DFT results

crystal, space group, method, remark, calculated band gap [eV], measured
chalcopyrite GaLiTe2, -, HSE06, -, 2.52, band gap 2.31 eV (chalcopyrite)
monoclinic AgCl5V, "C2/c, monoclinic", HSE06, -, 2.10, -
monoclinic LiO3PbRb, "P21/m, monoclinic", DD-r²SCANH with spin-orbit coupling, -, 3.83, -
arsenopyrite-type RuSSb, -, HSE06, -, 1.55, -
tetragonal GeP4SiZn2, "I-4, tetragonal", HSE06, -, 1.89, -
trigonal Ag2S2Sr, "P-3m1, trigonal", HSE06, -, 1.85, -
monoclinic CuTe2Y, "P2/m, monoclinic", HSE06, -, 0.78, "CuTe2Y (low-temperature trigonal, P-3m1): band gap 0.6 eV (ceramic)"
trigonal CrO6ScTe, "P321, trigonal", HSE06, -, 4.16, -
triclinic CuF6V, "P-1, triclinic", r²SCAN+U, -, 1.48, -
CsSi2O4(OH), C2/m, HSE06, -, 6.29, -
Dy6Mn23, Fm-3m, r²SCAN, 4f levels left out, 0.00, -
rock-salt PbTe, -, HSE06, -, 1.15, "band gap 0.19 eV (rock salt, 4 K, earlier experiment)"